Calculated properties

CaPbF₄ in P2₁/m, #11 by PBEsol → formation energy per atom -3.15 eV per atom
GeBi₂Sb₂Te₇ in P3m1, #156 by AM05 → calculated largest energy gap near the Fermi level 0.250 eV, calculated energy gap between occupied and unoccupied states 0.250 eV
W2MoN3 in P-6m2, (11-20) surface, 4.3 Å film by PBE (remark: doubtful: it includes the strain energy of another functional's geometry) → E_surf 2.08 J m-2
CoCuAl2 in Pmc21, (010) surface, 5.1 Å film by PBE → mean nearest-neighbor separation 2.434 angstrom, height difference between the highest and lowest nuclei in the film 3.905 angstrom, minimum nearest-neighbour distance 2.412 angstrom
(100) ordered Ge₀.₅Si₀.₅O₂ surface in Cmmm, #65, 9.2 Å slab by PBE → mean nearest-neighbor separation 1.784 angstrom, height difference between the highest and lowest nuclei in the film 8.652 angstrom, minimum nearest-neighbour distance 1.708 angstrom
Cd5S2Se2Te in Imm2, (100) surface, 4.3 Å film by PET-OMAD-S (machine-learned potential) → E_surf 0.28 J m-2
CsRbSnBr₃I₃ in C2, #5 by PBEsol → V/N 38.8 Å³ per atom
Ba₂HfNbO₆ in P4/mmm, #123 by PBEsol → DOS within ~0.4 eV of E_F 0.202 states/eV per atom
ilmenite-type MgGeO3 in R-3, (0001) surface, 18.3 Å film by HSEsol → calculated band gap E_g 5.53 eV [experiment: bulk MgGeO3 (Pbca): optical gap = 5.68 eV (polycrystal, 295 K, diffuse reflectance)]
(001) LaB₁₂ surface in Fm3̄m, #225, 3.8 Å slab by PBE+D3 → DOS within ~0.2 eV of E_F 0.183 states/eV per atom
(101̄0) Nb₂AlC MAX phase surface in P6₃/mmc, #194, 10.7 Å slab by MACE-MPA-0 (machine-learned potential) → E_surf 2.56 J m-2
VSe2 in P-3m1, Cl substituting for Se, 1 in 18 by PBE+D3(BJ) → DOS within ~0.4 eV of E_F 0.608 states/eV per atom, spin polarization near the Fermi level 0.89 %, maximum local spin moment 0.121 Bohr magnetons
ordered GaSe₀.₅S₀.₅ in R3m, #160, 2D sheet, 3 layers thick by PBE0@PBE → calculated band gap E_g 2.76 eV
Hg3STe2 in P3m1, neutral Te vacancy (site 1 of 2), 24-atom cell by r2SCAN → average outward displacement of the defect's nearest neighbors 0.558 angstrom, maximum change in position of a host atom 0.700 angstrom
(010) TiPdSi₂ surface in Pmc2₁, #26, 9.5 Å slab by PET-OMAD-S (machine-learned potential) → E_surf 1.46 J m-2
FeSi-type CoGe by HSEsol (remark: doubtful: the step to a band edge, which was taken from another method's bands, may not hold here) → calculated band gap E_g 0.00 eV [experiment: band gap = 0 eV (metallic, no gap)]